Pb2Hg2S3Se [P3m1] (at 3 GPa) was studied in PBE, where its electron effective mass equals 0.15 m_e.
Within SevenNet-l3i5 (machine-learned potential), Zr2WTiO8 [Pm] is found to have a lowest optical phonon at the zone centre (negative if imaginary) of -200.0 cm⁻¹.
TiWO5 [I4mm] was studied in r²SCAN, where its formation energy equals -2.6 eV/atom.
hexagonal-diamond Ge was studied in LDA, where its volume equals 22 Å³/atom. Experimentally, Ge (Fd-3m) has a volume of 22.63 Å³/atom (diffraction).
alpha-LiGaO2 (-0.5% uniaxial strain parallel to [0001]) was studied in GW (G0W0@PBE), where its calculated smallest direct gap equals 6.319 eV. When unstrained LiGaO2 (Pna21) is measured, the band gap is 5.6 eV (powder, optical band gap).
Within MACE-MPA-0 (machine-learned potential), Ba2FeNbO6 [P4/mmm] (+1.5% biaxial strain in the (001) plane) is found to have a volume of 14 Å³/atom.
Within LDA, SiO2 [P3_121] is found to have a lowest optical phonon at the zone centre (negative if imaginary) of 128.8 cm⁻¹, a mean electronic relative permittivity of 2.530, a long-wavelength refractive index (mean over directions) of 1.591 and a birefringence (extraordinary less ordinary index) of 0.009. In the lab, it shows an electronic permittivity of 2.4 (α-quartz), a refractive index of 1.553 (quartz, at 589.3 nm, 293 K) and a size of the birefringence of 0.009 (quartz, approximate value).
MnGa4 [Im-3m] was studied in r²SCAN (remark: doubtful), where its density of states within about 0.4 eV of the Fermi level equals 0.242 states/eV per atom.
TaTiGe2Si2 [F222] was studied in MACE-MPA-0 (machine-learned potential), where its shear modulus (Hill average) equals 117.9 GPa and its Young's modulus (Hill average) equals 287.2 GPa.
GdScO3 [P3m1] was studied in LAK, where its hole mass (harmonic mean over directions) equals 0.975 m_e and its largest spin moment on one atom equals 6.698 μB.
Within r²SCAN, MgHfAgTl [F-43m] is found to have a lowest optical phonon at the zone centre (negative if imaginary) of 88.75 cm⁻¹.
Rb4WS4 [P-43m] was studied in PBEsol, where its density of states within about 0.2 eV of the Fermi level equals 1.077 states/eV per atom.
LiBGeO4 [I-4] was studied in r2SCAN+D3(BJ), where its electron effective mass equals 0.58 m_e.
beta-NiAl (+1.5% (111) biaxial strain, out-of-plane dimension fixed) was studied in PBE, where its mean distance to the nearest neighbour equals 2.504 Å, its shortest distance from Ni to its first shell of neighbours equals 2.504 Å and its longest distance from Ni to its first shell of neighbours equals 2.538 Å.
NbNi9Ga2 [P4/mmm] (+2% (001) biaxial strain, out-of-plane dimension fixed) was studied in PBEsol, where its mean distance to the nearest neighbour equals 2.522 Å, its shortest distance from Nb to its first shell of neighbours equals 2.560 Å and its longest distance from Nb to its first shell of neighbours equals 2.579 Å.
Cd2BeS2Se [P3m1] was studied in PBEsol, where its volume equals 22 Å³/atom.